Formula; Space group; Case; expt.; Theory; Remark; Result
tetragonal In4GaBi5; I-4m2; -; -; PBE; doubtful; density of states within about 0.2 eV of the Fermi energy 0.136 states/eV per atom
orthorhombic TiGeSi; Fdd2; -0.8% equibiaxial strain in (001); -; PBE; -; calculated VBM–CBM gap 0.00 eV
Mg2ZnO3; P-3m1; -1.2% biaxial strain in the (0001) plane; -; GW (G0W0 from PBE); -; calculated VBM–CBM gap 5.66 eV
B2 ErCd; -; -; -; r2SCAN; -; net magnetization 1.42 μB per atom
hexagonal HfVN2; P-6m2; -; -; SevenNet-l3i5 (machine-learned potential); -; lowest optical-branch frequency at the BZ center (negative for an imaginary mode) 166.1 cm⁻¹
trigonal GeSSe; P3m1; -; -; PET-MAD-S 1.6+D3(BJ) (machine-learned potential); -; "G_Hill 19.53 GPa; modulus of elasticity (Hill average) 50.26 GPa; elastic stiffness c11 129.0 GPa; elastic stiffness c12 55.04 GPa; elastic stiffness c13 12.64 GPa; elastic stiffness c33 32.42 GPa"
orthorhombic TlCl; Cmcm; -; TlCl (CsCl structure, Pm-3m): smallest direct gap 3.41 eV (4.2 K, X6+ to X6-); GW (G0W0 from PBE); -; calculated minimum vertical band gap 3.660 eV
NiSi2; Fm-3m; -; volume 13.17 Å³/atom (diffraction); PBE; -; V/N 13.4 Å^3/atom
hexagonal Ni2In; P6_3/mmc; pressure: 6 GPa; -; AM05; doubtful; density of states within about 0.2 eV of the Fermi energy 0.619 states/eV per atom
orthorhombic MgZnF4; Cmmm; -; -; RPBE; doubtful; hole conductivity effective mass (directional harmonic mean) 2.086 m₀
rhombohedral ScAlGeO; R-3m; -; -; LAK; doubtful: it includes the strain energy of another functional's geometry; enthalpy of formation -1.55 eV/atom
Pb2SSe; P4/nmm; +0.75% shear strain between [100] and [001]; unstrained PbS0.5Se0.5 (alloy, Fm-3m): band gap 0.33 eV (300 K); rVV10; -; calculated VBM–CBM gap 0.32 eV